Computed values

L11 PtCu (No. 166), at 10 GPa by DFT-r2SCAN (remark: doubtful) → density of states N(E) averaged over approximately E$_F$ ± 0.2 eV 0.375 states/eV per atom, c-axis unscreened plasma energy 5.210 eV
CsCl-type SbIn by DFT-PBE → density of states N(E) averaged over approximately E$_F$ ± 0.2 eV 0.612 states/eV per atom, ⟨v$_F$⟩ 10.67 10⁵ m/s
Cu (copper) (No. 225), biaxially strained by -2.4% in the (001) plane, cell otherwise fixed by DFT-PBEsol → density of states N(E) averaged over approximately E$_F$ ± 0.2 eV 0.290 states/eV per atom, ⟨v$_F$⟩ 11.00 10⁵ m/s, orientationally averaged unscreened plasma frequency 9.307 eV, bare in-plane plasma frequency ω$_p$,ab 9.300 eV, c-axis unscreened plasma energy 9.319 eV, (ρλ)_avg over directions 6.293 10⁻¹⁶ Ω m² [measured: unstrained Cu (Fm-3m): plasma energy = 8.8 eV (by fitting optical data), plasma energy = 9.3 eV (bulk), plasma energy = 9.3 eV (bulk, Drude parameter)]
LaCu$_2$ (No. 191), [0001] axis strained uniaxially by +2.4% by DFT-r2SCAN → density of states N(E) averaged over approximately E$_F$ ± 0.2 eV 0.594 states/eV per atom, ⟨v$_F$⟩ 5.600 10⁵ m/s, orientationally averaged unscreened plasma frequency 5.205 eV, bare in-plane plasma frequency ω$_p$,ab 5.598 eV, c-axis unscreened plasma energy 4.312 eV, (ρλ)_avg over directions 11.47 10⁻¹⁶ Ω m²